Relaxed structures from a DFT study of P on Pb's site in PbSe (Fm-3m)

They can include metastable forms and reference structures, such as a clean host or a free molecule. Learned potentials proposed many of the starting structures, and made any amorphous part.

A periodic cell (PPb26Se27, charge +1), relaxed in r2SCAN+rVV10 with forces of up to 0.18 eV/Å left:
54
Lattice="9.2109 0 -9.2109 0 9.2109 -9.2109 9.2109 9.2109 0" pbc="T T T"
Pb 12.391 12.394 -18.366
P 9.537 9.489 -18.09
Se 9.241 9.277 -15.77
Se 12.242 12.295 -15.395
Se 15.308 15.343 -15.425
Pb 6.17 9.224 -15.346
Pb 15.404 12.307 -15.3
Pb 9.274 12.381 -15.251
Pb 12.357 15.373 -15.285
Pb 12.41 9.238 -15.222
Se 9.144 6.109 -12.369
Se 6.054 9.192 -12.381
Pb 3.097 9.222 -12.272
Se 12.192 9.204 -12.314
Se 9.154 12.239 -12.327
Se 15.298 12.247 -12.336
Pb 6.181 12.284 -12.254
Se 12.215 15.341 -12.327
Pb 6.197 6.144 -12.237
Pb 12.331 6.157 -12.23
Pb 9.265 9.207 -12.247
Pb 15.47 9.214 -12.163
Pb 12.344 12.306 -12.24
Pb 9.266 15.391 -12.19
Se 9.078 9.066 -9.361
Se 6.054 6.099 -9.285
Se 12.187 6.156 -9.258
Se 6.098 12.243 -9.276
Se 12.245 12.291 -9.254
Se 9.16 15.274 -9.265
Se 9.222 2.558 -9.215
Pb 6.148 3.024 -9.163
Pb 3.093 6.122 -9.154
Pb 9.248 6.17 -9.18
Pb 6.191 9.207 -9.166
Pb 12.404 9.237 -9.16
Se 15.241 9.197 -9.245
Se 2.641 9.286 -9.186
Pb 9.261 12.386 -9.173
Pb 6.243 15.402 -9.165
Se 6.112 3.054 -6.211
Se 3.02 6.14 -6.194
Se 9.169 6.157 -6.241
Se 6.107 9.204 -6.224
Se 12.243 9.221 -6.187
Se 9.176 12.298 -6.183
Pb 3.152 3.104 -6.07
Pb 0.064 6.128 -6.129
Pb 6.201 6.156 -6.101
Pb 9.269 9.239 -6.041
Se 9.182 9.199 -3.168
Pb 0.057 3.033 -3.08
Se 3.008 3.052 -3.104
Se 6.077 6.124 -3.135

A periodic cell (PPb26Se27, charge -1), relaxed in r2SCAN+rVV10:
54
Lattice="9.2109 0 -9.2109 0 9.2109 -9.2109 9.2109 9.2109 0" pbc="T T T"
Se 12.26 12.281 -15.373
Pb 9.183 6.182 -15.32
Se 9.199 9.223 -15.295
Pb 12.196 9.213 -15.348
Se 15.334 15.346 -15.326
Se 12.391 15.283 -12.381
Pb 6.186 6.132 -12.282
Se 6.148 9.228 -12.265
Pb 9.203 9.234 -12.322
Se 12.314 9.199 -12.313
Pb 6.157 12.289 -12.253
Se 9.245 12.343 -12.254
Pb 12.298 12.253 -12.306
Se 15.378 12.289 -12.257
Pb 9.31 15.391 -12.265
Pb 12.331 18.369 -12.339
Pb 9.224 3.103 -12.207
Se 9.253 6.172 -12.236
Pb 15.346 9.216 -12.211
P 9.988 17.538 -9.996
Pb 12.265 15.371 -9.317
Pb 6.176 3.029 -9.197
Se 9.185 3.141 -9.179
Pb 12.196 3.095 -9.226
Se 6.098 6.145 -9.198
Pb 9.19 6.09 -9.195
Se 12.253 6.153 -9.241
Pb 15.324 6.184 -9.192
Pb 6.142 9.216 -9.172
Pb 12.317 9.23 -9.211
Se 15.293 9.223 -9.199
Se 3.01 9.278 -9.213
Se 6.099 12.307 -9.192
Pb 9.18 12.259 -9.192
Se 12.259 12.324 -9.236
Se 9.14 9.281 -9.148
Se 9.092 15.339 -9.062
Pb 9.188 3.027 -6.18
Se 3.06 6.148 -6.186
Pb 12.272 6.126 -6.19
Pb 15.399 9.207 -6.195
Pb 12.246 12.282 -6.161
Se 6.118 3.069 -6.114
Pb 6.121 6.14 -6.127
Se 9.21 6.144 -6.087
Se 6.115 9.209 -6.116
Pb 9.16 9.216 -6.145
Se 12.27 9.219 -6.149
Pb 6.14 12.269 -6.148
Se 9.193 12.309 -6.093
Se 3.101 3.055 -3.093
Pb 3.091 6.122 -3.097
Se 6.198 6.156 -3.048
Se 9.212 9.312 -3.036

A periodic cell (PPb63Se64, charge +1), relaxed in r2SCAN+rVV10:
128
Lattice="-12.2813 0 12.2813 0 12.2813 12.2813 -12.2813 12.2813 0" pbc="T T T"
Se -12.2 12.348 2.679
Pb -6.11 3.08 3.115
Se -3.046 3.065 3.092
Pb -9.177 6.145 3.114
Se -6.122 6.138 3.098
Pb -3.054 6.146 3.102
Se -9.193 9.211 3.095
Pb -6.109 9.203 3.102
Se -12.264 9.206 6.146
Se -15.339 12.276 6.145
Pb -9.177 3.08 6.179
Se -6.125 3.066 6.167
Se -9.194 6.136 6.168
Pb -6.108 6.146 6.185
Se -3.05 6.135 6.165
Pb -12.262 6.153 6.187
Pb -15.324 9.211 6.167
Pb -9.191 9.201 6.179
Se -6.126 9.209 6.167
Pb -3.048 9.207 6.179
Pb -18.382 12.276 6.191
Pb -12.254 12.283 6.249
Se -9.215 12.28 6.168
Pb -6.089 12.277 6.202
Pb -15.34 15.347 6.178
Se -12.263 15.332 6.168
Pb -12.262 18.451 6.202
Se -12.28 12.266 9.132
Se -9.2 3.063 9.243
Pb -15.328 6.13 9.247
Se -12.266 6.117 9.238
Pb -9.19 6.143 9.236
Se -6.127 6.135 9.241
Pb -18.406 9.21 9.25
Se -15.34 9.202 9.233
Pb -12.265 9.178 9.208
Se -9.199 9.206 9.239
Pb -6.113 9.205 9.244
Se -3.055 9.207 9.237
Se -18.429 12.277 9.236
Pb -15.362 12.27 9.212
Se -6.129 12.276 9.226
Pb -18.396 15.348 9.234
Se -15.335 15.341 9.238
Se -9.197 15.345 9.247
Pb -6.113 15.352 9.241
Pb -15.333 18.423 9.241
Se -12.267 18.417 9.227
Pb -9.185 18.426 9.243
Pb -9.165 12.277 9.259
Pb -3.01 12.274 9.281
Pb -12.262 15.374 9.256
Pb -12.261 21.528 9.281
Se -15.334 6.121 12.308
Se -9.21 6.143 12.312
Pb -18.383 6.156 12.31
Pb -12.251 6.222 12.32
Se -12.278 9.104 12.292
Se -18.424 9.207 12.311
Pb -15.363 9.18 12.308
Pb -9.161 9.227 12.314
Se -6.126 9.198 12.308
Pb -18.323 12.286 12.321
Se -15.439 12.266 12.29
Pb -12.237 12.303 12.332
Se -9.268 12.276 12.303
Pb -6.053 12.278 12.313
Se -3.108 12.277 12.302
Se -18.402 15.334 12.311
Se -12.268 15.277 12.302
Se -6.111 15.345 12.31
Pb -3.086 15.291 12.318
Pb -21.381 15.446 12.33
Pb -15.314 15.377 12.311
Pb -9.188 15.355 12.317
Se -15.344 18.419 12.307
Se -9.198 18.435 12.31
Pb -18.368 18.453 12.31
Pb -12.26 18.487 12.311
Se -12.264 21.433 12.305
Pb -15.289 21.531 12.313
Pb -9.249 21.454 12.321
Se -12.2 2.659 12.368
Se -21.892 12.349 12.369
P -24.206 12.622 12.646
Se -12.267 12.276 15.3
Pb -3.084 12.288 15.32
Pb -12.248 21.453 15.32
Se -12.26 6.143 15.36
Se -15.331 9.209 15.374
Pb -12.256 9.226 15.409
Se -9.194 9.219 15.376
Se -18.401 12.282 15.358
Pb -15.312 12.279 15.409
Pb -9.178 12.285 15.392
Se -6.109 12.28 15.374
Se -15.322 15.346 15.375
Se -9.195 15.345 15.375
Se -21.465 15.36 15.386
Pb -18.379 15.369 15.403
Pb -12.253 15.356 15.382
Pb -21.45 18.441 15.403
Se -18.401 18.421 15.379
Pb -15.327 18.428 15.388
Se -12.261 18.435 15.373
Pb -18.388 21.492 15.388
Se -15.329 21.492 15.369
Pb -21.377 12.297 15.474
Pb -24.522 15.447 15.471
Se -12.265 9.197 18.445
Se -15.347 12.276 18.443
Se -15.332 18.415 18.447
Se -18.407 21.489 18.448
Pb -12.261 12.275 18.518
Se -9.2 12.279 18.461
Se -18.404 15.347 18.45
Se -12.263 15.342 18.458
Pb -21.452 15.367 18.473
Pb -15.332 15.352 18.46
Se -21.476 18.419 18.451
Pb -18.388 18.429 18.468
Pb -21.466 21.489 18.464
Se -12.274 12.271 21.464
Pb -9.254 12.285 21.487
Se -15.334 15.335 21.52
Pb -12.255 15.286 21.485
Se -18.408 18.415 21.522
Se -21.487 21.49 21.522

A periodic cell (PPb26Se27, net moment 1 μB), relaxed in HSE06:
54
Lattice="9.2109 0 -9.2109 0 9.2109 -9.2109 9.2109 9.2109 0" pbc="T T T"
Pb 12.393 12.384 -18.365
P 9.551 9.514 -18.084
Se 9.219 9.298 -15.764
Se 12.246 12.306 -15.391
Se 15.316 15.337 -15.422
Pb 6.197 9.216 -15.34
Pb 15.405 12.299 -15.301
Pb 12.361 15.379 -15.281
Pb 12.422 9.239 -15.218
Pb 9.277 12.384 -15.248
Se 9.155 6.086 -12.369
Se 6.051 9.194 -12.377
Pb 9.266 9.193 -12.274
Se 12.222 9.211 -12.332
Pb 6.178 12.261 -12.253
Se 9.158 12.263 -12.337
Se 15.307 12.262 -12.334
Se 12.216 15.336 -12.323
Pb 6.204 6.15 -12.228
Pb 12.337 6.153 -12.227
Pb 3.089 9.214 -12.231
Pb 12.344 12.299 -12.236
Pb 9.264 15.399 -12.178
Se 9.03 9.053 -9.393
Se 6.059 6.086 -9.271
Se 12.196 6.15 -9.254
Se 15.224 9.2 -9.259
Se 6.092 12.261 -9.268
Se 9.167 15.228 -9.261
Se 9.217 2.558 -9.207
Pb 3.091 6.143 -9.152
Pb 9.255 6.211 -9.179
Pb 6.153 9.196 -9.166
Pb 12.364 9.239 -9.15
Se 2.661 9.294 -9.206
Pb 15.353 12.217 -9.173
Se 12.241 12.316 -9.248
Pb 9.255 12.358 -9.18
Pb 6.253 15.398 -9.17
Se 6.114 3.076 -6.202
Se 3.028 6.145 -6.189
Se 9.173 6.152 -6.231
Se 6.097 9.212 -6.207
Se 12.249 9.229 -6.176
Se 9.179 12.316 -6.186
Pb 3.15 3.101 -6.072
Pb 0.069 6.141 -6.132
Pb 6.204 6.152 -6.094
Pb 9.28 9.237 -6.064
Se 9.167 9.201 -3.205
Se 3.015 3.074 -3.104
Se 6.083 6.103 -3.135
Pb 9.26 12.211 -3.079
Pb 6.245 9.196 -2.977

A periodic cell (PPb26Se27, net moment 1 μB), relaxed in DD-RSH-CAM:
54
Lattice="9.2109 0 -9.2109 0 9.2109 -9.2109 9.2109 9.2109 0" pbc="T T T"
Pb 12.385 12.378 -18.367
P 9.552 9.511 -18.084
Se 9.219 9.295 -15.76
Se 12.249 12.306 -15.389
Se 15.319 15.337 -15.42
Pb 6.199 9.215 -15.341
Pb 15.404 12.299 -15.303
Pb 9.275 12.378 -15.257
Pb 12.359 15.379 -15.283
Pb 12.415 9.238 -15.225
Se 9.157 6.089 -12.367
Se 6.051 9.195 -12.376
Pb 9.264 9.193 -12.283
Se 12.225 9.212 -12.329
Pb 6.176 12.262 -12.256
Se 9.16 12.263 -12.335
Se 15.307 12.26 -12.333
Se 12.218 15.337 -12.32
Pb 6.202 6.147 -12.23
Pb 12.335 6.152 -12.228
Pb 3.087 9.213 -12.229
Pb 12.341 12.299 -12.237
Pb 9.262 15.397 -12.183
Se 9.034 9.056 -9.389
Se 6.061 6.088 -9.269
Se 12.199 6.152 -9.251
Se 15.236 9.201 -9.255
Se 6.095 12.261 -9.267
Se 9.168 15.242 -9.259
Se 9.214 2.559 -9.209
Pb 3.09 6.149 -9.154
Pb 9.252 6.189 -9.182
Pb 6.143 9.196 -9.168
Pb 12.359 9.24 -9.153
Se 2.665 9.291 -9.207
Pb 15.36 12.223 -9.177
Se 12.242 12.316 -9.245
Pb 9.254 12.352 -9.181
Pb 6.248 15.396 -9.171
Se 6.117 3.075 -6.201
Se 3.031 6.145 -6.186
Se 9.176 6.154 -6.228
Se 6.1 9.212 -6.204
Se 12.251 9.23 -6.174
Se 9.182 12.316 -6.185
Pb 3.148 3.102 -6.073
Pb 0.068 6.147 -6.133
Pb 6.203 6.152 -6.097
Pb 9.277 9.237 -6.068
Se 9.171 9.202 -3.194
Se 3.016 3.073 -3.101
Se 6.085 6.104 -3.133
Pb 9.256 12.217 -3.072
Pb 6.243 9.195 -2.979

A periodic cell (PPb26Se27, charge +1), relaxed in HSE06:
54
Lattice="9.2109 0 -9.2109 0 9.2109 -9.2109 9.2109 9.2109 0" pbc="T T T"
Pb 12.392 12.39 -18.361
P 9.554 9.499 -18.083
Se 9.245 9.297 -15.795
Se 12.246 12.297 -15.393
Se 15.309 15.343 -15.431
Pb 6.166 9.226 -15.34
Pb 15.403 12.313 -15.296
Pb 12.357 15.368 -15.285
Pb 12.41 9.24 -15.231
Pb 9.28 12.392 -15.249
Se 9.148 6.105 -12.378
Se 6.04 9.197 -12.386
Pb 3.095 9.226 -12.267
Se 12.193 9.205 -12.32
Se 9.152 12.237 -12.325
Se 15.298 12.24 -12.342
Se 12.205 15.342 -12.328
Pb 6.201 6.144 -12.232
Pb 12.335 6.156 -12.228
Pb 9.257 9.196 -12.215
Pb 6.184 12.288 -12.248
Pb 12.348 12.311 -12.24
Pb 9.267 15.391 -12.186
Se 9.07 9.061 -9.354
Se 6.049 6.102 -9.277
Se 12.183 6.153 -9.259
Se 6.1 12.237 -9.274
Se 12.248 12.302 -9.251
Se 9.158 15.232 -9.269
Se 9.217 2.537 -9.211
Pb 6.14 3.029 -9.159
Pb 9.252 6.191 -9.18
Pb 6.21 9.2 -9.175
Pb 12.392 9.232 -9.168
Se 15.231 9.202 -9.245
Se 2.626 9.296 -9.18
Pb 9.26 12.384 -9.172
Pb 6.245 15.392 -9.165
Pb 3.089 6.125 -9.149
Se 6.11 3.052 -6.207
Se 3.02 6.14 -6.195
Se 9.166 6.158 -6.242
Se 6.107 9.207 -6.231
Se 12.251 9.224 -6.173
Se 9.175 12.3 -6.178
Pb 3.155 3.115 -6.066
Pb 0.071 6.12 -6.134
Pb 6.203 6.155 -6.098
Pb 9.264 9.231 -6.038
Se 9.183 9.203 -3.203
Pb 0.062 3.029 -3.086
Se 3.007 3.052 -3.106
Se 6.08 6.129 -3.138
Pb 6.267 9.214 -2.956

A periodic cell (PPb26Se27, atomic moments summing to 0.4 μB), relaxed in HSE06:
54
Lattice="9.2109 0 -9.2109 0 9.2109 -9.2109 9.2109 9.2109 0" pbc="T T T"
Pb 12.392 12.383 -18.365
P 9.552 9.516 -18.084
Se 9.221 9.299 -15.767
Se 12.246 12.306 -15.391
Se 15.316 15.337 -15.421
Pb 6.199 9.216 -15.34
Pb 15.404 12.299 -15.302
Pb 12.36 15.38 -15.281
Pb 12.421 9.239 -15.22
Pb 9.276 12.383 -15.249
Se 9.156 6.086 -12.369
Se 6.051 9.195 -12.376
Pb 9.266 9.192 -12.274
Se 12.223 9.211 -12.332
Pb 6.178 12.261 -12.253
Se 9.159 12.263 -12.337
Se 15.307 12.262 -12.333
Se 12.217 15.337 -12.322
Pb 6.204 6.15 -12.228
Pb 12.337 6.152 -12.227
Pb 3.088 9.214 -12.23
Pb 12.343 12.299 -12.237
Pb 9.263 15.399 -12.179
Se 9.031 9.054 -9.392
Se 6.06 6.086 -9.271
Se 12.197 6.15 -9.254
Se 15.222 9.2 -9.258
Se 6.092 12.261 -9.268
Se 9.168 15.227 -9.26
Se 9.218 2.556 -9.205
Pb 3.09 6.144 -9.152
Pb 9.255 6.212 -9.179
Pb 6.152 9.195 -9.166
Pb 12.361 9.239 -9.151
Se 2.658 9.295 -9.205
Pb 15.355 12.216 -9.173
Se 12.242 12.315 -9.248
Pb 9.254 12.356 -9.18
Pb 6.253 15.398 -9.17
Se 6.115 3.076 -6.201
Se 3.028 6.146 -6.189
Se 9.173 6.152 -6.231
Se 6.097 9.211 -6.206
Se 12.25 9.229 -6.175
Se 9.179 12.316 -6.185
Pb 3.149 3.101 -6.073
Pb 0.069 6.141 -6.133
Pb 6.204 6.152 -6.095
Pb 9.28 9.237 -6.066
Se 9.168 9.201 -3.208
Se 3.016 3.074 -3.103
Se 6.083 6.103 -3.135
Pb 9.26 12.211 -3.078
Pb 6.245 9.196 -2.977

A periodic cell (PPb26Se27, charge -1), relaxed in HSE06 with forces of up to 0.12 eV/Å left:
54
Lattice="9.2109 0 -9.2109 0 9.2109 -9.2109 9.2109 9.2109 0" pbc="T T T"
Se 12.262 12.279 -15.373
Pb 9.182 6.176 -15.326
Se 9.199 9.227 -15.251
Pb 12.196 9.209 -15.347
Se 15.333 15.35 -15.323
Se 12.39 15.283 -12.375
Pb 6.183 6.135 -12.279
Se 6.143 9.229 -12.267
Pb 9.203 9.233 -12.313
Se 12.314 9.197 -12.311
Pb 6.157 12.29 -12.256
Pb 12.291 12.254 -12.301
Se 15.378 12.287 -12.256
Pb 9.314 15.385 -12.269
Pb 12.338 18.365 -12.35
Pb 9.221 3.103 -12.214
Se 9.248 6.172 -12.232
Pb 15.348 9.213 -12.213
Se 9.246 12.35 -12.249
P 10.028 17.509 -10.04
Pb 12.266 15.361 -9.321
Pb 6.172 3.035 -9.198
Pb 12.196 3.095 -9.227
Se 9.183 3.18 -9.176
Se 6.096 6.145 -9.198
Pb 9.192 6.093 -9.199
Se 12.253 6.152 -9.234
Pb 15.332 6.179 -9.193
Pb 6.157 9.209 -9.176
Pb 12.311 9.228 -9.211
Se 15.247 9.226 -9.197
Se 2.982 9.267 -9.23
Se 6.103 12.305 -9.19
Pb 9.183 12.256 -9.197
Se 12.257 12.326 -9.235
Se 9.137 9.281 -9.147
Se 9.103 15.343 -9.064
Pb 9.188 3.034 -6.177
Pb 12.267 6.129 -6.189
Se 3.062 6.15 -6.18
Pb 9.162 9.212 -6.156
Pb 15.395 9.209 -6.19
Pb 6.142 12.272 -6.15
Pb 12.246 12.285 -6.162
Se 6.123 3.07 -6.117
Pb 6.121 6.144 -6.129
Se 9.215 6.146 -6.082
Se 6.117 9.214 -6.117
Se 12.274 9.221 -6.143
Se 9.195 12.307 -6.096
Se 3.101 3.046 -3.092
Pb 3.084 6.123 -3.092
Se 6.194 6.159 -3.046
Se 9.228 9.31 -3.025

A periodic cell (PPb26Se27, charge +1), relaxed in DD-RSH-CAM:
54
Lattice="9.2109 0 -9.2109 0 9.2109 -9.2109 9.2109 9.2109 0" pbc="T T T"
Pb 12.392 12.388 -18.364
P 9.559 9.499 -18.079
Se 9.245 9.298 -15.792
Se 12.247 12.296 -15.393
Se 15.311 15.342 -15.429
Pb 6.171 9.225 -15.341
Pb 15.402 12.309 -15.3
Pb 9.278 12.39 -15.25
Pb 12.354 15.367 -15.288
Pb 12.409 9.238 -15.232
Se 9.149 6.107 -12.376
Se 6.039 9.198 -12.386
Pb 3.092 9.225 -12.261
Se 12.197 9.206 -12.321
Se 9.153 12.238 -12.324
Se 15.299 12.24 -12.341
Pb 6.181 12.287 -12.251
Se 12.207 15.341 -12.327
Pb 6.198 6.145 -12.234
Pb 12.332 6.155 -12.23
Pb 9.257 9.198 -12.221
Pb 12.345 12.309 -12.241
Pb 9.265 15.392 -12.188
Se 9.069 9.061 -9.355
Se 6.051 6.103 -9.276
Se 12.185 6.152 -9.258
Se 6.102 12.239 -9.273
Se 9.16 15.239 -9.268
Se 9.219 2.533 -9.208
Pb 6.146 3.033 -9.164
Pb 3.087 6.131 -9.152
Pb 9.251 6.184 -9.181
Pb 6.206 9.202 -9.174
Pb 12.383 9.23 -9.169
Se 15.234 9.204 -9.243
Se 2.63 9.297 -9.18
Se 12.249 12.301 -9.249
Pb 9.26 12.378 -9.172
Pb 6.244 15.392 -9.167
Se 6.114 3.052 -6.207
Se 3.021 6.141 -6.195
Se 9.168 6.157 -6.241
Se 6.107 9.207 -6.228
Se 12.25 9.225 -6.174
Se 9.177 12.298 -6.178
Pb 3.154 3.115 -6.067
Pb 0.068 6.125 -6.136
Pb 6.201 6.154 -6.1
Pb 9.262 9.229 -6.043
Se 9.187 9.205 -3.198
Pb 0.057 3.031 -3.08
Se 3.008 3.053 -3.102
Se 6.081 6.129 -3.137
Pb 6.269 9.213 -2.956

A periodic cell (PPb26Se27, atomic moments summing to 0.4 μB), relaxed in DD-RSH-CAM:
54
Lattice="9.2109 0 -9.2109 0 9.2109 -9.2109 9.2109 9.2109 0" pbc="T T T"
Pb 12.387 12.379 -18.367
P 9.557 9.519 -18.079
Se 9.22 9.297 -15.767
Se 12.249 12.306 -15.389
Se 15.318 15.338 -15.42
Pb 6.199 9.216 -15.343
Pb 15.403 12.298 -15.304
Pb 9.275 12.379 -15.254
Pb 12.359 15.378 -15.282
Pb 12.416 9.237 -15.224
Se 9.157 6.089 -12.367
Se 6.05 9.195 -12.377
Pb 9.263 9.194 -12.28
Se 12.225 9.211 -12.33
Pb 6.176 12.263 -12.255
Se 9.16 12.263 -12.335
Se 15.307 12.261 -12.333
Se 12.219 15.337 -12.321
Pb 6.202 6.147 -12.23
Pb 12.335 6.151 -12.229
Pb 3.085 9.214 -12.23
Pb 12.341 12.298 -12.238
Pb 9.263 15.398 -12.182
Se 9.033 9.056 -9.39
Se 6.061 6.089 -9.27
Se 12.199 6.15 -9.252
Se 15.228 9.201 -9.255
Se 6.094 12.261 -9.267
Se 9.168 15.235 -9.26
Se 9.218 2.552 -9.206
Pb 3.09 6.148 -9.154
Pb 9.252 6.197 -9.181
Pb 6.147 9.197 -9.169
Pb 12.358 9.239 -9.153
Se 2.657 9.293 -9.205
Pb 15.361 12.222 -9.175
Se 12.243 12.315 -9.245
Pb 9.254 12.351 -9.181
Pb 6.25 15.397 -9.17
Se 6.117 3.075 -6.2
Se 3.03 6.145 -6.187
Se 9.175 6.152 -6.229
Se 6.099 9.211 -6.204
Se 12.251 9.229 -6.175
Se 9.181 12.316 -6.184
Pb 3.148 3.101 -6.074
Pb 0.067 6.146 -6.133
Pb 6.203 6.151 -6.096
Pb 9.277 9.236 -6.069
Se 9.171 9.202 -3.201
Se 3.017 3.073 -3.102
Se 6.085 6.105 -3.133
Pb 9.257 12.216 -3.071
Pb 6.246 9.197 -2.977

A periodic cell (PPb26Se27, charge -1), relaxed in DD-RSH-CAM with forces of up to 0.11 eV/Å left:
54
Lattice="9.2109 0 -9.2109 0 9.2109 -9.2109 9.2109 9.2109 0" pbc="T T T"
Se 12.262 12.278 -15.373
Pb 9.183 6.177 -15.326
Se 9.199 9.226 -15.254
Pb 12.198 9.209 -15.348
Se 15.335 15.35 -15.325
Se 12.387 15.287 -12.373
Pb 6.181 6.134 -12.281
Se 6.144 9.229 -12.267
Pb 9.204 9.23 -12.311
Se 12.315 9.199 -12.312
Pb 6.155 12.291 -12.256
Se 9.246 12.346 -12.25
Pb 12.292 12.257 -12.301
Se 15.379 12.286 -12.257
Pb 9.307 15.382 -12.272
Pb 12.338 18.369 -12.35
Pb 9.222 3.102 -12.213
Se 9.246 6.168 -12.237
Pb 15.347 9.213 -12.214
P 10.021 17.514 -10.031
Pb 12.268 15.359 -9.313
Pb 6.174 3.034 -9.199
Pb 12.197 3.094 -9.227
Se 9.184 3.177 -9.177
Se 6.099 6.144 -9.2
Pb 9.194 6.096 -9.201
Se 12.257 6.149 -9.233
Pb 15.331 6.179 -9.194
Pb 6.15 9.211 -9.177
Pb 12.307 9.225 -9.212
Se 15.25 9.225 -9.198
Se 2.974 9.263 -9.23
Se 6.103 12.305 -9.191
Pb 9.183 12.26 -9.197
Se 12.258 12.323 -9.234
Se 9.138 9.283 -9.148
Se 9.105 15.358 -9.069
Pb 9.189 3.033 -6.178
Pb 12.269 6.128 -6.186
Se 3.063 6.15 -6.179
Pb 9.164 9.214 -6.151
Pb 15.397 9.208 -6.192
Pb 12.248 12.286 -6.16
Se 6.123 3.069 -6.117
Pb 6.123 6.145 -6.13
Se 9.217 6.146 -6.086
Se 6.119 9.215 -6.118
Se 12.274 9.221 -6.144
Pb 6.141 12.274 -6.149
Se 9.195 12.308 -6.097
Se 3.101 3.046 -3.092
Pb 3.083 6.124 -3.091
Se 6.192 6.159 -3.047
Se 9.228 9.304 -3.012
